Calculated properties

[DFT-r2SCAN] Ag2SiAs2 [I-42d]: cell volume per atom = 20.6 Å³ per atom
[DFT-r2SCAN] DyHf4Hg5 [Cmmm, #65]: cell volume per atom = 22.0 Å³ per atom
[r2SCAN+rVV10] MnSi4Te2 [P-3m1]: cell volume per atom = 23.5 Å³ per atom
[DFT-r2SCAN] Li2PdSi [F-43m, #216]: cell volume per atom = 12.9 Å³ per atom
[DFT-r2SCAN] BaMoO4 [I4_1/amd, #141]: cell volume per atom = 19.1 Å³ per atom; vs experiment: BaMoO4 (I41/a): volume 16.67 Å³/atom (298 K, diffraction)
[DFT-HSE06] ZnInAl3As4Se [R3m, #160]: cell volume per atom = 24.1 Å³ per atom
[DFT-r2SCAN] MnCo2Al3 [P4/mmm, #123]: cell volume per atom = 12.0 Å³ per atom
[DFT-r2SCAN] ZrTiIr4Zn2 [P4/mmm, #123]: cell volume per atom = 14.8 Å³ per atom
[DFT-r2SCAN] ScZr3C4 [Pm-3m, #221]: cell volume per atom = 13.0 Å³ per atom
[DFT-r2SCAN] Ba3IrN3 [P6_3/m, #176]: cell volume per atom = 22.8 Å³ per atom
[DFT-r2SCAN] ReRuOs2 [P-6m2]: cell volume per atom = 14.1 Å³ per atom
[HSE06+D3] (NH3OH)N5·2H2O [P2_1/c, #14]: cell volume per atom = 9.1 Å³ per atom; vs experiment: volume 9.18 Å³/atom (173 K, diffraction)
[r2SCAN+rVV10] 2H-MoTe2 [P63/mmc]: cell volume per atom = 25.7 Å³ per atom; vs experiment: volume 24.96 Å³/atom (diffraction)
[DFT-HSE06] MnAl4P4Se [R3m, #160]: cell volume per atom = 21.4 Å³ per atom
[r2SCAN+rVV10] Cs2AgNbTe4 [Fddd, #70]: cell volume per atom = 40.1 Å³ per atom
[PBE0] KScTi2O6 [R-3]: cell volume per atom = 15.3 Å³ per atom
[DFT-r2SCAN] CuTa3O8 [P-1]: cell volume per atom = 13.6 Å³ per atom
[DFT-r2SCAN] ScGaAs2 [Pna2_1, #33]: cell volume per atom = 23.9 Å³ per atom
[DFT-r2SCAN] W5IrC4 [P-6m2, #187]: cell volume per atom = 11.4 Å³ per atom
[r2SCAN+rVV10] Cs2BiSb [P2_1/c, #14]: cell volume per atom = 47.1 Å³ per atom
[DFT-r2SCAN] Mg2BiN [P6_3/mmc, #194]: cell volume per atom = 17.6 Å³ per atom
[DFT-r2SCAN] Na12Sr4Cd4GeTe12 [I23, #197]: cell volume per atom = 31.5 Å³ per atom
[DFT-r2SCAN] PaGe [C2/m, #12], spin polarization neglected: cell volume per atom = 22.9 Å³ per atom
[optB86b-vdW] Na4AuO [Cmcm, #63]: cell volume per atom = 22.7 Å³ per atom